Calculated properties

Co6Ge3HfSi3 in P-6m2, uniaxial [11-20] strain of +1.5%, laterally clamped
functional: DFT (PBEsol)
calculated VBM–CBM gap: 0.00 eV

CoMoNi2 in F-43m
functional: DFT (LDA)
magnetization M: 0.00 μB/atom

HfLaNO2 in I212121
functional: DFT (PBEsol)
V/N: 13.7 A^3/atom

YAlSe3 in R32, -3% biaxial strain in the (0001) plane, other dimensions held
functional: DFT (PBEsol)
calculated lowest direct band-gap energy E_dir: 1.177 eV

B2 titanium nickelide
functional: SevenNet-l3i5 (machine-learned potential)
V/N: 13.5 A^3/atom
experimental value: TiNi (P21/m): volume 13.64 Å³/atom (diffraction)

Ge2S5Sc2, two-dimensional crystal
functional: DFT (PBE)
electron affinity χ: 5.02 eV

In2LuO6Sc in P-3m1
functional: MACE-MPA-0 (machine-learned potential)
remark: without LO-TO splitting
highest Γ-point phonon frequency: 591 cm-1

I4PbSn in R-3m, (0001) plane strained biaxially by +1.5%
functional: optB88-vdW
hole effective mass (harmonic mean over directions): 0.884 m0
ΔE vs. the undeformed cell: 1.554 meV/atom
mean in-plane stress σ∥ (positive = tensile): 0.373 GPa

Sb4S3Te3 in P2/m
functional: PBE+D3(BJ)
E_f: -0.20 eV per atom

CoIr in R-3m, (11-20) plane strained biaxially by -1.6%
functional: DFT (PBEsol)
ε⊥ (normal to the (11-20) plane): 0.963 %

cubic perovskite NbO3Sr
functional: DFT (r2SCAN)
V/N: 13.2 A^3/atom
experimental value: NbO3Sr (Pnma): volume 13.07 Å³/atom (diffraction)

MoO9W2 in Cmmm, -1.2% [010] uniaxial strain
functional: PET-OMAD-S (machine-learned potential)
V/N: 14.9 A^3/atom

AlCu2O4Sc in P-3m1
functional: GW (G₀W₀@PBE)
calculated VBM–CBM gap: 3.15 eV

FeS4Ti2 in C2/m
functional: DFT (PBE)
density of electronic states g(E) within roughly 0.2 eV on either side of the Fermi level: 0.550 states/eV per atom

Pb4SSe2Te in P3m1
functional: DFT (PBEsol)
CBM effective mass: 0.56 m0

ordered PbS0.5Se0.5 in Fd-3m
functional: HSE06@PBE
calculated VBM–CBM gap: 0.60 eV
experimental value: PbS0.5Se0.5 (alloy, Fm-3m): band gap 0.33 eV (300 K)